DFT results

formula, symmetry, case, theory, remark, result, lab value
intermetallic Zr2PtNi3In2, "P-4m2, no. 115", -, SevenNet-0 (machine-learned potential), doubtful: it relaxed to a cell whose proportions differ from the given one's by over 8%; without LO-TO splitting, top zone-centre optical mode 182 cm⁻¹, -
barium indium aluminum oxide (BaInAlO4), "I4mm, no. 107", -, r2SCAN, -, lowest zone-center optical phonon frequency (negative if imaginary) -113.9 cm⁻¹, -
B27 titanium monosilicide, -, -, HSE06, -, mean atomic volume 14.6 Å³ per atom, -
Mg1 S1 Se1 Zn1, "R3m, no. 160", +1% equibiaxial strain in (10-10), PBEsol, -, strain energy 1.223 meV atom⁻¹; ⟨σ_∥⟩ (tension positive) 0.945 GPa, -
C6H8N8O8, "C2/m, no. 12", at a pressure of 3 GPa, HSE06+D3, -, d_max from N to its first coordination shell 1.403 angstrom; relative change in volume ΔV/V_0 -10.42 %, -
As5 B1 Ga2 In2, "R3m, no. 160", -, MACE-MPA-0 (machine-learned potential), -, heat of formation -0.05 eV per atom, -
magnesium cadmium selenide (MgCdSe2), "P-4m2, no. 115", -, AM05, -, elastic tensor component C33 57.58 GPa; elastic tensor component C44 22.52 GPa; VRH Poisson's ratio 0.350; isotropic aggregate V_P 3.916 km/s; polycrystalline shear wave velocity 1.882 km/s; Debye characteristic temperature from elastic data 208.8 K, -
AuCuIn2Bi4, P3m1, "+1% biaxial strain in the (0001) plane, other dimensions held", N12, -, mean density of states in a window of roughly ±0.2 eV centred on E_F 0.512 states/eV per atom, -
CSe2, P42/mnm, at 4.5 GPa, r²SCAN+D3(BJ), -, electron effective mass m* 0.58 mₑ, -
fergusonite lutetium niobate, -, at the lattice parameters of DyNbO4, PBEsol, -, polycrystalline shear wave velocity 2.868 km/s; Debye characteristic temperature from elastic data 415.1 K, -
RbGeCl3 (rubidium germanium chloride), "R-3, no. 148", -, PBEsol, doubtful: two programs disagree under PBEsol, mean atomic volume 34.1 Å³ per atom, RbGeCl3 (P21/m): volume = 30.86 Å³/atom (diffraction)
AuAg, Pm-3m, -, EAM (force field), -, mean atomic volume 17.2 Å³ per atom, -
sodium lithium tin chloride (NaLiSn4Cl10), "I422, no. 97", -, r²SCAN+rVV10, -, computed minimum direct energy gap 3.211 eV, -
Rb2CdSnTe4, I-42m, -, PBEsol, -, mean atomic volume 35.0 Å³ per atom, -
intermetallic Mn4Fe3Ni, "I4/mmm, no. 139", -, rVV10, -, incompressibility 193 GPa, -
Ta2NbS4, Pm, -, PET-MAD-S 1.6 (machine-learned potential), -, heat of formation -1.25 eV per atom, -